Simulation summary

Ba2BiInS5 (Cmc21) by DFT (PBEsol) → average volume per atom 27 Å^3/atom [lab value: volume = 27.36 Å³/atom (293 K, diffraction)]
tetragonal intermetallic Nb7Mo (No. 123), +0.75% biaxial strain in the (110) plane by DFT (PBEsol) → average volume per atom 17 Å^3/atom
monoclinic intermetallic FePd8Cu2 (No. 12), +2% biaxial strain in the (001) plane by EAM (force field) → average volume per atom 14 Å^3/atom
tetragonal Ba2SeH2 (No. 139), +1.6% uniaxial strain along [100] by PET-MAD-S 1.6 (machine-learned potential) → average volume per atom 24 Å^3/atom
orthorhombic MnCoB2 (manganese cobalt boride) (No. 26), at 8 GPa by PET-OMat-S (machine-learned potential) → average volume per atom 8 Å^3/atom
triclinic C10H12N2O8S2 (No. 2) by r2SCAN+rVV10 → average volume per atom 10 Å^3/atom [lab value: volume = 10.53 Å³/atom (diffraction)]
trigonal intermetallic Ta3V7FeAl (No. 156) by SevenNet-0 (machine-learned potential) → average volume per atom 15 Å^3/atom
PbSn2Se3 (Immm), +0.75% biaxial strain in the (001) plane by PET-OMat-S (machine-learned potential) → average volume per atom 29 Å^3/atom
TaAg3 (Pm-3m) by DFT (r2SCAN) → average volume per atom 18 Å^3/atom
monoclinic LaY4ScO9 (lanthanum yttrium scandium oxide) (No. 8) by DFT (PBEsol) → average volume per atom 13 Å^3/atom
triclinic C4H10N4Se2 (No. 2), at 4 GPa by PET-MAD-S 1.6+D3(BJ) (machine-learned potential) → average volume per atom 9 Å^3/atom
CsKUBr6 (F-43m), +1% biaxial strain in the (111) plane by DFT (PBEsol) → average volume per atom 36 Å^3/atom
CsIBr2 (P63/mmc) by DFT (PBEsol) → average volume per atom 59 Å^3/atom
tetragonal intermetallic CoSn2 (No. 140) by DFT (PBEsol) → average volume per atom 18 Å^3/atom [lab value: volume = 18.42 Å³/atom (diffraction)]
hexagonal AlSe2 (aluminum selenide) (No. 194) by rev-vdW-DF2 → average volume per atom 21 Å^3/atom
tetragonal intermetallic La2NiGa10 (No. 139), +3% biaxial strain in the (100) plane by DFT (PBEsol) → average volume per atom 19 Å^3/atom
Y2InGa2Sb5 (I4mm) by DFT (r2SCAN) → average volume per atom 28 Å^3/atom
monoclinic InAlPSb (No. 11), +2% biaxial strain in the (001) plane by DFT (PBEsol) → average volume per atom 23 Å^3/atom
tetragonal Ca2ZrTiO6 (calcium zirconium titanium oxide) (No. 123) by rigid-ion Morse (force field) → average volume per atom 13 Å^3/atom
rhombohedral Y2MnZrS6 (yttrium manganese zirconium sulfide) (No. 146), +0.8% biaxial strain in the (10-10) plane by DFT (r2SCAN) → average volume per atom 23 Å^3/atom
monoclinic intermetallic Co3Ni3Sn2 (No. 6) by MACE-MPA-0 (machine-learned potential) → average volume per atom 13 Å^3/atom
Mg2Cu2BiSb (P-4m2) by DFT (r2SCAN) → average volume per atom 21 Å^3/atom
trigonal intermetallic Rh2In2Sn (No. 164) by HISS → average volume per atom 19 Å^3/atom
α-AgGaO2 (No. 166), -0.8% uniaxial strain along [0001] by LAK → average volume per atom 13 Å^3/atom [lab value: unstrained AgGaO2 (Pna21): volume = 13.59 Å³/atom (293 K, diffraction)]